Computed values

In experiments on Sb (R-3m), the volume is 30.21 Å³/atom (299 K, diffraction). With PBEsol+D3(BJ), we obtain for Sb (elemental antimony) in I4₁/amd, tetragonal a V/N of 26.8 Å³/atom.